{"formula": "B19 IrMo", "sg": "Pmma, orthorhombic", "xc": "LDA", "formation energy [eV/atom]": -0.35}
{"formula": "zincblende SrO", "xc": "MACE-MPA-0 (machine-learned potential)", "isotropic shear modulus μ (Hill approximation) [GPa]": 15.13, "polycrystalline Young's modulus (Hill) [GPa]": 41.84, "ΔE relative to the B1 phase [meV per atom]": 138.9, "isotropic Poisson ratio (VRH)": 0.383, "vL (polycrystal) [km s⁻¹]": 4.587, "transverse elastic wave velocity in the polycrystal [km s⁻¹]": 1.998, "measured": "SrO (Fm-3m): shear modulus 58.7 GPa, Young's modulus 146.9 GPa (240 K, Hill average of single-crystal elastic constants), longitudinal speed of sound 5.761 km/s (240 K, Hill average of single-crystal elastic constants); SrO (phase not stated): Poisson's ratio 0.208 (80 K, Hill average of single-crystal elastic constants); SrO (rock salt, Fm-3m): transverse speed of sound 3.43 km/s (single crystal, 300 K, Hill average from single-crystal constants, ultrasonic pulse)"}